When PtAg₄ (space group Immm, #71) is calculated with PBE (remark: doubtful: it includes the strain energy of another functional's geometry), the E_f is 0.03 eV/atom.
We ran PBE+U on MnZnCr4O8 (space group I-4m2) and found that its magnetization M is 0.00 μ_B/atom.
We ran r²SCAN on TaNbO₅ (space group P2/m, #10) (under biaxial strain of -1.2% in the (001) plane) and found that its lattice parameter a is 5.512 Å, its cell length b is 3.515 Å, its unit-cell parameter c is 12.21 Å, its ρ_calc is 4.966 g/cm3, its mean nearest-neighbour (NN) spacing is 1.855 Å and its minimum first-shell coordination distance d_min of O is 1.804 Å.
When CoF₂ (space group P4₂/mnm, #136) is calculated with PBEsol, the isotropic aggregate V_S is 2.654 km/s and the elastic Debye temperature θ_D is 396.2 K. Experiment gives CoF2 (P42/mnm) a transverse speed of sound of 2.922 km/s (rutile, 298 K, isotropic Hill average from single-crystal elastic constants, resonance) and a Debye temperature of 422.5 K (rutile, 298 K, from elastic constants, from Hill average sound velocities at room temperature, ultrasonic pulse).
When wurtzite CdSe (space group P63mc) is calculated with SCAN (remark: doubtful: the differences between the cells may be largely numerical noise or rounding; without LO-TO splitting), the maximum zone-center phonon frequency (no LO-TO splitting) is 186 cm⁻¹.
When LaYSc₂O₆ (space group P-3m1, #164) is calculated with SevenNet-0 (machine-learned potential), the E_f is -3.54 eV/atom.
We ran SevenNet-0 (machine-learned potential) on NbMoN₂ (space group Pmm2, #25) and found that its lowest q = 0 optical phonon frequency ν_opt (minus sign if imaginary) is 124.9 cm⁻¹.
We ran PBEsol on La₂ScAlO₆ (space group I4/m, #87) (under biaxial strain of -0.8% in the (001) plane) and found that its hole conductivity effective mass (directional harmonic mean) is 1.005 m_0, its ΔE vs. the undeformed cell is 1.754 meV per atom and its mean biaxial stress (tension positive) is -2.711 GPa.
When α′-CoFe (under 3 GPa) is calculated with r²SCAN+rVV10, the magnetization M is 2.39 μ_B/atom. As measured, Fe0.5Co0.5 (Pm-3m) at ambient pressure has a saturation moment per atom of 2.42 μB (magnetization).
We ran rev-vdW-DF2 on Ge₃Si₅C₅Sn₃ (space group P3m1, #156) and found that its lattice parameter a is 3.373 Å, its unit-cell parameter c is 26.67 Å, its ρ_calc is 4.895 g/cm3, its mean nearest-neighbour (NN) spacing is 2.085 Å, its minimum first-shell coordination distance d_min of C is 1.854 Å and its longest C–X distance (X = first-shell neighbor) is 2.214 Å.
When HgMn2SeTe2 (space group P3m1) is calculated with LDA (remark: not the ground state), the largest on-site spin moment is 4.123 μ_B.
When GeSiN2O (space group Cc) (-2% uniaxial strain along [010]) is calculated with GLLB-SC (remark: doubtful), the hole conductivity effective mass (directional harmonic mean) is 2.117 m_0.
We ran PBE on Ba₂HfZrO₆ (space group P4/mmm, #123) ([100] axis strained uniaxially by +4.5%) and found that its unit-cell parameter c is 4.185 Å, its ρ_calc is 6.915 g/cm3, its mean nearest-neighbour (NN) spacing is 2.279 Å, its minimum first-shell coordination distance d_min of O is 2.093 Å, its longest O–X distance (X = first-shell neighbor) is 2.157 Å and its average transverse strain is -1.002 %.
We ran PET-OMat-S (machine-learned potential) on BVCSn (space group P3m1, #156) (remark: without LO-TO splitting) and found that its maximum zone-center phonon frequency (no LO-TO splitting) is 800 cm⁻¹.
We ran PBE on Fe6GaSn (space group P-6m2) (spins alternating (0001) planes) and found that its lattice parameter a is 5.213 Å, its unit-cell parameter c is 4.357 Å, its ρ_calc is 8.476 g/cm3 and its mean nearest-neighbour (NN) spacing is 2.514 Å.
When AgCuN (space group Cmce, #64) is calculated with PET-OMAD-S (machine-learned potential) (remark: doubtful: it relaxed to a cell whose proportions differ from the given one's by over 8%), the elastic Debye temperature θ_D is 245.9 K.
We ran PBE on a sheet of GaSe and found that its lattice parameter a is 3.814 Å, its mean nearest-neighbour (NN) spacing is 2.482 Å, its geometric thickness (center to center of the outermost atoms) is 4.812 Å, its minimum first-shell coordination distance d_min of Se is 2.495 Å and its longest Se–X distance (X = first-shell neighbor) is 2.495 Å.
We ran r²SCAN on SrPb₂TeO₆ (space group Fm-3m, #225) and found that its E_f is -1.65 eV/atom.
When wurtzite AlAs ([1-100] axis strained uniaxially by -0.75%) is calculated with GFN1-xTB (tight binding), the ΔE vs. the undeformed cell is 0.282 meV per atom and the uniaxial normal stress (compression negative) is -0.566 GPa.
We ran vdW-DF-cx on In₂GaAsSb₂ (space group C2, #5) (ordering with C2 symmetry, 56% of pairs unlike) and found that its average volume per atom is 25.3 Å³/atom.
We ran PBE on Na₂TaNbO₆ (space group R3, #146) (under biaxial strain of -0.75% in the (0001) plane) and found that its lowest q = 0 optical phonon frequency ν_opt (minus sign if imaginary) is 133.0 cm⁻¹.
We ran LDA on Mn₃Ir (space group P6₃/mmc, #194) and found that its density of states within about 0.2 eV of the Fermi energy is 1.035 states/eV per atom.
When GeSi2C2Sn (space group Imm2) is calculated with PBEsol, the E_f is 0.33 eV/atom.
We ran PBE on a sheet of BiSbSe2Te (+2% biaxial strain in its plane) and found that its lowest q = 0 optical phonon frequency ν_opt (minus sign if imaginary) is 42.05 cm⁻¹.